an optimally tuned hybrid with spin-orbit coupling predicts that hexagonal Sr3Co(CN)3 (P6_3/m) has a computed band-gap energy of 1.90 eV.
HSE predicts that monoclinic LiVMoO6 (P2_1/m) has a computed band-gap energy of 4.21 eV.
r²SCAN+rVV10 predicts that monoclinic Cs3PbSb3 (Cm) has a computed band-gap energy of 0.00 eV.
HSE predicts that triclinic Y35ScMo6O72 (P1) has a computed band-gap energy of 3.65 eV.
GW (G₀W₀@r²SCAN) predicts that cubic Ba16Zr12Ti3GeO48 (Fm-3m) (start: r²SCAN) has a computed band-gap energy of 4.67 eV.
DD-r²SCANH with spin-orbit coupling predicts that SrGeO3 (Pm-3m) has a computed band-gap energy of 3.05 eV. As measured, it has a band gap of 2.8 eV (cubic perovskite).
r²SCAN gives orthorhombic La2NiSn4 (Amm2) a computed band-gap energy of 0.00 eV.
r²SCAN gives eta-carbide Ti3NiAl2C a computed band-gap energy of 0.00 eV.
GW (G₀W₀@HSE06) gives rhombohedral Sb2Se3 (start: HSE06) a computed band-gap energy of 0.42 eV. In experiments on Sb2Se3 (Pnma), the band gap is 1.2 eV (300 K).
HSE predicts that Hf3Zr5N8 (R-3m) has a computed band-gap energy of 0.00 eV.
HSE gives Bi15Sc16OsO48 (P1) a computed band-gap energy of 2.11 eV.
DD-r²SCANH with spin-orbit coupling gives tetragonal Cu2MgGeSe4 (I-42m) a computed band-gap energy of 1.06 eV.
HSE predicts that hexagonal Mg2Sn3O8 (P6_3mc) has a computed band-gap energy of 4.03 eV.
r²SCAN predicts that triclinic Ho4Ni4Ga16H (P1) (non-spin-polarized) (remark: 4f levels left out) has a computed band-gap energy of 0.00 eV.
DD-r²SCANH with spin-orbit coupling gives CdSnP2 chalcopyrite a computed band-gap energy of 1.20 eV. Experiment gives it a band gap of 1.17 eV.
HSE predicts that In5SnSb3Te (P1) has a computed band-gap energy of 0.31 eV.
r²SCAN gives KAsSe2 (Cc) a computed band-gap energy of 1.86 eV.
r²SCAN predicts that tetragonal Ca4Bi2O (I4/mmm) has a computed band-gap energy of 1.20 eV.
HSE predicts that rhombohedral LiHoS2 (R-3m) (remark: 4f levels left out) has a computed band-gap energy of 2.81 eV.
r²SCAN+D4 gives tetragonal Nb5S2 (I4/mmm) a computed band-gap energy of 0.00 eV.
DD-RSH-CAM with spin-orbit coupling gives tetragonal AgZn2AlSe4 (I-42m) a computed band-gap energy of 2.75 eV.
HSE predicts that monoclinic LaIn3S6 (P2_1/m) has a computed band-gap energy of 2.00 eV.
HSE gives monoclinic AlNbO4 (Pm) a computed band-gap energy of 3.10 eV.
HSEsol predicts that monoclinic Sr3Ga2O6 (P2_1/c) has a computed band-gap energy of 4.56 eV.
HSE gives orthorhombic C4H6O2N4 (Cmcm) a computed band-gap energy of 6.43 eV.
HSE predicts that monoclinic BiSc6S3 (P2_1/m) has a computed band-gap energy of 0.00 eV.
DD-r²SCANH with spin-orbit coupling gives rhombohedral Sr6BiAl(BO3)6 (R-3) a computed band-gap energy of 5.94 eV.
HSE predicts that monoclinic Zn2Si2SbAs3 (C2) has a computed band-gap energy of 1.38 eV.
r²SCAN+rVV10 predicts that rhombohedral BaSn2P2 (R-3m) has a computed band-gap energy of 0.00 eV.
HSE gives tetragonal B2CS (I-42d) a computed band-gap energy of 2.22 eV.
r²SCAN gives monoclinic Sr5PbNb36O96 (C2) a computed band-gap energy of 2.43 eV.
HSE predicts that Sc3CdN (Pm-3m) has a computed band-gap energy of 0.00 eV.